Computed values

Pd-Au compound PdAu$_{2}$ (#139), (001) facet, t$_{film}$ = 18.1 Å | PBEsol | surface formation energy: 1.3 J/m2
WZ indium monophosphide | r2SCAN | lattice parameter a: 4.170 Å | c: 6.843 Å [measured: InP (P63mc): a = 4.142, c = 6.801 Å (nanostructure, X-ray diffraction)]
CdZn3O4 (Pm) | PBEsol | enthalpy of formation: -1.3 eV per atom
W3VS4Se4 (P-6m2), I substituting for Se (site 2 of 2), 25% I | MS2 | average DOS within approximately ±0.4 eV of the Fermi level: 0.264 states/eV per atom | spin polarisation near the Fermi level: -20.72 % | total spin magnetic moment of the cell: 0.816 μB | largest atomic spin magnetic moment: 0.772 μB
MgZn$_{3}$O$_{4}$ (magnesium zinc oxide) (#38), (010) facet, t$_{film}$ = 11.9 Å | PBE | valence band maximum below the vacuum level: 5.9 eV
PdAu$_{2}$Ag$_{2}$Sb (palladium gold silver antimonide) (#115), $\mathrm{Cd_{Ag}}$ defect (next to 4 Au and 4 Pd), x_Cd = 25% | PBEsol | average DOS within approximately ±0.4 eV of the Fermi level: 0.424 states/eV per atom
W2S3Se (C2/m) | PBE+D3(BJ) | volume: 18 A^3/atom
Bi$_{2}$Se$_{2}$S (#62) | r2SCAN | volume: 29 A^3/atom
LaFe2Ge2 (I4/mmm) | PBEsol | lattice parameter a: 4.090 Å | c: 10.03 Å | D$_{calc}$: 7.838 g cm⁻³ | ⟨d$_{NN}$⟩: 2.505 Å | separation of the closest pair of atoms: 2.328 Å [measured: a = 4.11, c = 10.581 Å (CeAl2Ga2 type)]
In$_{5}$P$_{3}$As$_{2}$ (#119), (100) facet, t$_{film}$ = 8.4 Å | r2SCAN | calculated lowest direct bandgap: 1.421 eV [measured: In5P3As2 (alloy, F-43m): band gap 0.93 eV (film, 4 K, photoluminescence)]
alpha-divanadium pentoxide, (010) facet, t$_{film}$ = 11.6 Å | LDA | surface formation energy: 0.9 J/m2
TaNbW$_{2}$Si$_{8}$ (tantalum niobium tungsten silicide) (#2) | r2SCAN | D$_{calc}$: 8.582 g cm⁻³ | ⟨d$_{NN}$⟩: 2.633 Å | lattice parameter a: 4.597 Å | lattice parameter b: 6.478 Å | c: 6.501 Å | mean separation ⟨d⟩ between tantalum and its 10 closest neighbors: 2.664 Å
silver monoiodide (AgI) (#216) | PBE | lattice parameter a: 6.624 Å | D$_{calc}$: 5.365 g cm⁻³ | ⟨d$_{NN}$⟩: 2.868 Å | mean separation ⟨d⟩ between silver and its 4 closest neighbors: 2.868 Å [measured: a = 6.47 Å (cF8), density 5.683 g/cm³ (miersite (α), 303 K)]
In$_{4}$Bi$_{3}$P (indium bismuth phosphide) (#107) | PBE | enthalpy of formation: 0.1 eV per atom
PtPdSi (platinum palladium silicide) (#119) | PBEsol (remark: without LO-TO splitting) | highest-frequency Γ mode without LO–TO splitting: 335 cm^-1
Hf4Se7Te (Pm), Br substituting for Se (site 4 of 7), 1 in 14 | PBE+D3(BJ) | lattice parameter a: 6.453 Å | lattice parameter b: 3.714 Å | c: 12.46 Å | average distance from the dopant site to its 3 nearest neighbors: 2.787 Å | relative variation of the volume per atom: 0.070 %